compound	symmetry	case	method	remark	result	experimental value
tetragonal Ca1 Co2 Si2(100) slab	#139	film 9.6 angstroms in thickness	GGA-PBEsol	-	surface energy 2.0 J/m2	-
ZrMoO4	I41/amd	(110) surface, 7.0 Å film	HSE06 hybrid DFT	doubtful: two programs disagree under PBEsol	magnetic moment 0.3 μB/atom	-
monoclinic ordered In0.2Ga0.8As0.8Sb0.2(010) slab	#8	film 8.2 angstroms in thickness	HISS	-	calculated band gap 1.8 eV	-
orthorhombic ordered Hf0.5Ti0.5O2	#30	neutral missing O atom (VO) (next to 1 Hf and 2 Ti), supercell size: 24 atoms, reference: pure elements	HSE06 hybrid DFT	-	formation energy 6.2 eV	-
SrCoRuGe2	I-4m2	-	GGA-PBEsol	-	elastic constant C33 114.2 GPa; elastic constant C44 63.63 GPa; Poisson's ratio (Hill average) 0.238; longitudinal speed of sound in a polycrystal 4.805 km/s; transverse speed of sound in a polycrystal 2.817 km/s; elastic Debye temperature 355.7 K	-
Ga2Al2N3P	Cmm2	neutral P-on-N antisite (site 2 of 2), 32-atom cell	HSE06 hybrid DFT	-	calculated widest gap near the Fermi level 0.472 eV; calculated gap between filled and empty levels 0.472 eV	-
tetragonal Ag1 O8 Te2 Y1	#82	Nb dopant on a Te site (NbTe) (site 1 of 2), site fraction 1/8	DD-r²SCANH	doubtful: the run may have ended in a false, metastable or unconverged electronic or spin state	calculated widest gap near the Fermi level 2.482 eV; calculated gap between filled and empty levels 0.000 eV; largest spin moment on one atom 0.238 μB	-
trigonal Cd2 Mg1 Se2 Te1(11-20) slab	#156	film 6.6 angstroms in thickness	HSE06 hybrid DFT	-	calculated band gap 2.6 eV	-
monoclinic Mg2 Nb2 O7(010) slab	#12	film 13.1 angstroms in thickness	optPBE-vdW	doubtful: it includes the strain energy of another functional's geometry	surface energy 0.8 J/m2	-
orthorhombic Al1 Y2(001) slab	#62	film 14.1 angstroms in thickness	optB88-vdW	-	density of states within about 0.2 eV of the Fermi level 1.061 states/eV per atom	-
orthorhombic ordered In0.6Al0.4P0.4As0.6	#44	-	r2SCAN meta-GGA	-	lattice constant a 4.130 Å; lattice constant b 4.140 Å; lattice constant c 29.30 Å	-
Co4NiSi5	P4/m	neutral Si-on-Co antisite, 30-atom cell	PBEsol+DMFT	-	largest lasting moment of a d shell in the paramagnet 0.132 μB; largest instantaneous moment of a d shell 1.308 μB	-
monoclinic Co4 Cu1 Pt5	#8	-	EAM (force field)	-	volume 13 Å³/atom	-
triclinic Al2 As6 Ga3 In1	#1	neutral missing Al atom (VAl), 36-atom supercell	r2SCAN meta-GGA	-	calculated widest gap near the Fermi level 1.154 eV; calculated gap between filled and empty levels 0.000 eV	-
monoclinic Cu4 Ga3 O8 Sc1	#10	Si dopant on a Ga site (SiGa) (site 3 of 3), site fraction 1/6	PET-OMat-S (machine-learned potential)	-	substitution energy -0.5 eV	-
orthorhombic Au1 Ga1 Zr1	#62	-	PET-OMat-S (machine-learned potential)	-	volume 19 Å³/atom	-
rhombohedral Ba1 Bi1 O3	#146	Sn dopant on a Bi site (SnBi) (site 2 of 2), site fraction 1/8	DFT-LDA	doubtful: it includes the strain energy of another functional's geometry	substitution energy -1.5 eV	-
rhombohedral In2 S5 Zn2	#160	-	BEEF-vdW	-	volume 23 Å³/atom	volume = 22.00 Å³/atom (diffraction)
triclinic In3 La2 S1 Se5 Y1	#1	-	HSE06 hybrid DFT	-	energy of mixing from La2YIn3S6 and La2YIn3Se6 in the C2/m structure -1.144 meV/atom	-
monoclinic Ir2 Nb2 V3 Zr1	#5	-	MS2	-	density of states within about 0.4 eV of the Fermi level 0.776 states/eV per atom	-
tetragonal Au2 Cs3 I1	#123	-	HSE06 hybrid DFT	-	calculated widest gap near the Fermi level 1.984 eV; calculated gap between filled and empty levels 1.984 eV	-
K2Li2ZrTe4	C2	-	HSE06 hybrid DFT	-	calculated widest gap near the Fermi level 2.225 eV; calculated gap between filled and empty levels 2.225 eV	-
hexagonal Bi1 Ga4 N4 Ti7	#187	middle dopant–dopant configuration	OFR2	doubtful: it includes the strain energy of another functional's geometry	interaction energy of the pair (negative for attraction) -0.418 eV	-
Pd3Au8	C2/m	Hg substituting for Au (site 3 of 4), 1 in 24	vdW-DF2	doubtful: it includes the strain energy of another functional's geometry	substitution energy -0.7 eV	-